DFT results

| Compound | Symmetry | measured | Functional | Result |
|---|---|---|---|---|
| AlB2-type titanium diboride | P6/mmm | - | GGA-PBEsol | density of states within about 0.4 eV of the Fermi level 0.138 states/eV per atom; Drude plasma energy (mean over directions) 3.587 eV; Drude plasma energy (in the basal plane) 3.694 eV; resistivity times mean free path, ρλ (mean over directions) 22.95 10⁻¹⁶ Ω m²; resistivity times mean free path, ρλ (in the basal plane) 21.08 10⁻¹⁶ Ω m²; resistivity times mean free path, ρλ (along c) 27.88 10⁻¹⁶ Ω m² |
| LiCuZn2 | Immm | - | HSE | density of states within about 0.4 eV of the Fermi level 0.230 states/eV per atom; shear modulus (Hill average) 42.17 GPa; Young's modulus (Hill average) 106.1 GPa; highest zone-centre vibration of the computed cell 404.6 cm⁻¹; Poisson's ratio (Hill average) 0.259; longitudinal speed of sound in a polycrystal 4.548 km/s |
| ScZrNi2 | Cmmm | - | WC | density of states within about 0.4 eV of the Fermi level 0.937 states/eV per atom |
| ZrTaC2 | P4mm | - | LDA | density of states within about 0.4 eV of the Fermi level 0.282 states/eV per atom |
| Mn3AgN | P-4m2 | Mn3AgN (Pm-3m): ordered moment = 3.1 μB (powder, for Mn, 4.2 K, neutron diffraction) | GGA-PBEsol | density of states within about 0.4 eV of the Fermi level 0.828 states/eV per atom; largest spin moment on one atom 2.641 μB |
| MoCo | P4/mmm | - | HSE | density of states within about 0.4 eV of the Fermi level 0.490 states/eV per atom |
| Sc6Bi4SeS | C2/m | - | GGA-PBEsol | density of states within about 0.4 eV of the Fermi level 0.460 states/eV per atom; shear modulus (Hill average) 38.45 GPa; Young's modulus (Hill average) 98.06 GPa; highest zone-centre vibration of the computed cell 279.5 cm⁻¹; energy of mixing from Sc3Bi2Se and Sc3Bi2S in the Immm structure 0.619 meV/atom; Poisson's ratio (Hill average) 0.275 |
| AgAu3SnSb | Pmm2 | - | WC | density of states within about 0.4 eV of the Fermi level 0.325 states/eV per atom |
| LaSc5N6 | P-3m1 | - | WC | density of states within about 0.4 eV of the Fermi level 0.081 states/eV per atom |
| HfW3S6Te2 | P3m1 | - | LDA | density of states within about 0.4 eV of the Fermi level 0.165 states/eV per atom |
| NbRu5 | Cmmm | - | r2SCAN+rVV10 | density of states within about 0.4 eV of the Fermi level 0.979 states/eV per atom |
| ordered Ag5Si0.5Ge0.5 | Imm2 | - | GGA-PBEsol | density of states within about 0.4 eV of the Fermi level 0.325 states/eV per atom; highest zone-centre vibration of the computed cell 189.8 cm⁻¹; energy of mixing from Ag5Si and Ag5Ge in the P-62m structure 0.627 meV/atom |
| La6BiO12 | R-3 | - | r²SCAN | density of states within about 0.4 eV of the Fermi level 0.860 states/eV per atom |
| Cu3BiS4 | I-42m | - | HSE | density of states within about 0.4 eV of the Fermi level 0.232 states/eV per atom |
| Ta2PdSi2 | Immm | - | rSCAN | density of states within about 0.4 eV of the Fermi level 0.286 states/eV per atom |
| ordered ScPt2Zn0.5Cd0.5 | Cmmm | - | HSE | density of states within about 0.4 eV of the Fermi level 0.265 states/eV per atom; shear modulus (Hill average) 75.62 GPa; Young's modulus (Hill average) 196.5 GPa; highest zone-centre vibration of the computed cell 288.4 cm⁻¹; energy of mixing from ScPt2Zn and ScPt2Cd in the I4/mmm structure 7.883 meV/atom; Poisson's ratio (Hill average) 0.299 |